HgGeO3 in No. 155, at 3 GPa / PET-OMat-S (machine-learned potential) / volume: 12 Å³ per atom
rock-salt tantalum monocarbide in No. 225, +2.25% biaxial strain in the (110) plane / PET-OMat-S (machine-learned potential) / volume: 12 Å³ per atom [expt.: unstrained TaC (Fm-3m): volume = 11.04 Å³/atom (diffraction)]
GeSi2C2 in R3m / r2SCAN+rVV10 / volume: 13 Å³ per atom
rock-salt magnesium telluride / MACE-MPA-0 (machine-learned potential) / volume: 27 Å³ per atom [expt.: MgTe (P63mc): volume = 32.42 Å³/atom (diffraction)]
monoclinic dicopper tin trisulfide / PET-OMat-S (machine-learned potential) / volume: 20 Å³ per atom [expt.: volume = 20.06 Å³/atom (293 K, diffraction)]
Al3As2Sb in P3m1, +1.5% biaxial strain in the (10-10) plane / PBEsol / volume: 25 Å³ per atom
hexagonal YH3O3 in No. 176 / PBE / volume: 9 Å³ per atom [expt.: volume = 8.59 Å³/atom (diffraction)]
LiGaGe in P63mc, -1% biaxial strain in the (0001) plane / CHGNet 0.3.0 (machine-learned potential) / volume: 18 Å³ per atom [expt.: unstrained LiGaGe (P63mc): volume = 17.07 Å³/atom (diffraction)]
chalcopyrite MgSiSb2 / PBEsol / volume: 30 Å³ per atom
aluminium sulphide in No. 148 / r²SCAN / volume: 18 Å³ per atom
PtMoSe4 in No. 187 / rVV10 / volume: 22 Å³ per atom
AlGaIn4P6 in No. 8, +3% uniaxial strain along [100] / PBEsol / volume: 24 Å³ per atom